First-principles data

Within r2SCAN+rVV10, KMgCl3 in P63/mmc is found to have a calculated least direct gap of 5.74 eV.
Within r2SCAN+rVV10, the (100) facet of rock-salt ThN is found to have a surface energy of 1.49 J/m2.
GaSe with 30% GaS, doped with 10^16.55 cm⁻³ P, grown at 900 °C with anion share 1 was studied in our DFT code (r2SCAN), where its log10 of the holes per cm³ equals 15.37, its log10 of the compensating charge per cm³ equals 14.32, its log10 of the solubility per cm³ equals 18.04 and its supersaturation equals -0.409 eV.
Within r2SCAN+rVV10, TlSnBr3 in Cmcm is found to have a density of 5.68 g/cm³, an energy above competing phases of 18 meV/atom and a cohesive energy of 2.93 eV/atom.
The (11-21) facet of TbIrSn in P-62m was studied in RPBE, where its adsorption energy of C by RPBE equals 2.12 eV.
orthorhombic CsPbCl3 in Pnma was studied in r2SCAN+rVV10, where its density equals 4.29 g/cm³, its energy above competing phases equals 10 meV/atom and its cohesive energy equals 3.39 eV/atom. As measured, it has a density of 4.24 g/cm³ (orthorhombic, 298 K).
Y2CI2 in R-3m was studied in HSE06, where its calculated least direct gap equals 1.56 eV.
gamma-BiB3O6 was studied in r2SCAN, where its hole self-trapping energy equals 0.59 eV and its depth of the self-trapped hole's level equals 1.78 eV.
Within VASP (PBEsol with hybrid band edges), GaSb incorporating 40% AlSb and 10^20.05 germanium atoms per cm³, grown at 700 °C with anion share 0 under a hydrogen pressure of 10^−3 bar and subsequently heat-treated at 350 °C is found to have a log10 of the holes per cm³ of 19.88, an acceptor level of 0.0187 eV, a log10 of the solubility per cm³ of 20.25 and a supersaturation of -0.0509 eV.
CuBS2 in I-42d was studied in r2SCAN+rVV10, where its volume equals 13.9 Å³/atom.
Within r2SCAN, the (11-20) facet of Cs2Mg2(SO4)3 in P63 is found to have a surface energy of 0.50 J/m2.
UAs2 in P4/nmm was studied in r2SCAN, where its volume equals 21.9 Å³/atom. In the lab, it shows a volume of 21.15 Å³/atom (diffraction).
Within r2SCAN, BaPtAl in P213 is found to have a volume of 27.3 Å³/atom.
Within our DFT code (LDA), Al impurity in strained Si(001) under As (ε = +1%, Δμ_As = −0.08 eV) is found to have a surface energy of 0.519 J/m², a clearing potential of -0.913 eV, a mean surface stress of 1.95 N/m, a distance to a phase boundary of 0.83 eV and a segregation energy of -0.532 eV.
Within PBE, CeLu3N4 in Pm-3m is found to have an energy of formation of -1.64 eV/atom.
WSe2 with Ta impurities at 10^20.7 cm⁻³, grown at 400 °C under conditions corresponding to 0 on a scale from anion-poor (0) to anion-rich (1) was studied in our DFT code (r2SCAN), where its log10 of the holes per cm³ equals 20.70, its acceptor level equals 0.0911 eV and its supersaturation equals 0.159 eV.
Within r2SCAN, Tb2Ni2Al in Immm is found to have a volume of 18.6 Å³/atom.
Within VASP (PBEsol with hybrid band edges), SnS, doped with 10^18.5 cm⁻³ Tl, grown at 360 °C with anion share 1 is found to have a log10 of the holes per cm³ of 18.77 and a supersaturation of -0.421 eV.
calcite-type AlBO3 in R-3c was studied in r2SCAN, where its volume equals 7.9 Å³/atom. Experimentally, it has a volume of 7.91 Å³/atom (diffraction).
Within r2SCAN, IrZn in Pm-3m is found to have a volume of 13.5 Å³/atom.
The (100) facet of cubic perovskite RbCaF3 (another cut) was studied in r2SCAN, where its surface energy equals 0.56 J/m2.
CsK2NaV2O6F2 in P-3m1 was studied in r2SCAN, where its volume equals 17.2 Å³/atom.
Within r2SCAN, K2Zn3S4 in P-4m2 is found to have an energy of formation of -1.03 eV/atom.
K4Na5Lu9O18 in P-3m1 was studied in HSE06, where its calculated band gap equals 5.50 eV.